Calculated properties

Task: estimate the HISS result for the (110) ZnHgSSe surface (space group P2221) (4.1-Å-thick slab).
Answer: ionization potential 6.6 eV

Q: What does HSE06 give for the (010) surface of In2Ga2BAs5 (space group Cm) (7.9 Å film)?
A: The electron affinity is 3.9 eV.

Q: What does r2SCAN+rVV10 give for Co substituting for Ni (12-fold site) in TiNi5Si (space group P4/mmm) (1 in 20)?
A: The substitution energy is 0.2 eV.

Q: What does HSE06 give for the (100) Bi2CoLa4 surface (space group I4/mmm) (5.0-Å-thick slab)?
A: The calculated band gap is 0.0 eV.

Q: What does r²SCAN give for the (110) PtIr3 surface (space group P4/mmm) (5.8-Å-thick slab)?
A: The mean distance to the nearest neighbour is 2.654 Å, the distance between the film's outermost nuclei is 3.821 Å and the shortest distance between two atoms is 2.632 Å.

Q: What does r²SCAN give for the (10-10) SnCoF6 surface (space group R-3) (7.6-Å-thick slab)?
A: The net magnetic moment is 0.4 μB per atom.

Task: estimate the rev-vdW-DF2 result for Se_i^× in W2Ta2Se7Te (space group Pm) (24-atom supercell).
Answer: density of states within about 0.4 eV of the Fermi level 0.357 states/eV per atom

Task: estimate the AM05 result for the (100) Cu2AgCa2 surface (space group C2/c) (14.2-Å-thick slab).
Answer: calculated band gap 0.0 eV

Task: estimate the r²SCAN result for V_Pb^× in SnPbSe2 (space group P-1) (pure-element reservoirs, 32-atom supercell) (remark: doubtful).
Answer: formation energy 1.2 eV

Task: estimate the r²SCAN result for Au substituting for Si in Zn2SiO4 (space group I-42d) (1 in 4).
Answer: lattice constant a 7.037 Å, lattice constant c 6.706 Å and change in volume per atom 4.358 %

Task: estimate the LDA result for the (010) TiZrHf2N2 surface (space group Amm2) (7.5-Å-thick slab).
Answer: density of states within about 0.2 eV of the Fermi level 0.870 states/eV per atom

Q: What does PBEsol give for a vanadium-for-Ir substitution in IrCa4O6 (space group R-3c) (1-in-4 replacement)?
A: The substitution energy is -5.4 eV.

Task: estimate the r2SCAN+D3(BJ)+SOC result for the (10-10) Cu2Pd6Ge surface (space group P-62m) (6.3-Å-thick slab).
Answer: density of states within about 0.2 eV of the Fermi level 0.482 states/eV per atom

Q: What does HSE06 give for the (010) Al3NiRh2Zr2Hf surface (space group Amm2) (18.2-Å-thick slab) (remark: doubtful: it includes the strain energy of another functional's geometry)?
A: The surface energy is 2.2 J/m².

Task: estimate the rMS-RPBEl result for PtS (space group P42/m).
Answer: calculated widest gap near the Fermi level 0.278 eV and calculated gap between filled and empty levels 0.278 eV
When PtS (P42/mmc) is measured, the optical gap is 0.8 eV (300 K, direct).

Task: estimate the SOGGA result for the (110) TaCs2Br6 surface (space group Fm-3m) (7.5-Å-thick slab).
Answer: work function 3.7 eV

Task: estimate the r²SCAN result for the (100) surface of Ba3Pd7In2 (space group C2/m) (4.7 Å film).
Answer: density of states within about 0.2 eV of the Fermi level 0.440 states/eV per atom

Task: estimate the HSE06 result for the (100) BiAlSr2O6 surface (space group I4/m) (5.6-Å-thick slab).
Answer: mean distance to the nearest neighbour 1.983 Å, distance between the film's outermost nuclei 5.121 Å and shortest distance between two atoms 1.727 Å

Task: estimate the r²SCAN result for AgY5Se2S2 (space group C2/m).
Answer: mean distance from Se to its 6 nearest neighbours 2.894 Å and mean distance from S to its 6 nearest neighbours 2.796 Å

Q: What does LDA give for Ge_O (2-fold site) in MoZnO4 (space group P2/c) (12.5% Ge substitution) (remark: doubtful)?
A: The calculated widest gap near the Fermi level is 0.661 eV.
In experiments on MoZnO4 (P2/c), the optical gap is 3.17 eV (at an unstated temperature, by optical absorption, on a powder of microcrystals).

Task: estimate the PBEsol result for Sc2S (space group P4/nmm).
Answer: density of states within about 0.4 eV of the Fermi level 0.806 states/eV per atom

Q: What does SCAN give for β-PbO?
A: The calculated band gap is 2.3 eV.
Experiment gives it a band gap of 2.5 eV (orthorhombic beta).

Q: What does HSE06 give for V_Ga^× (8-fold site) in Ga3IrCa (space group I4mm) (25-atom supercell)?
A: The density of states within about 0.4 eV of the Fermi level is 0.387 states/eV per atom.

Task: estimate the r²SCAN result for Co substituting for Sn in rutile SnO2 (space group P42/mnm) (1 in 8).
Answer: lattice constant a 4.711 Å, lattice constant c 3.171 Å, mean distance from the doped site to its 6 nearest neighbours 1.926 Å and change in volume per atom -3.411 %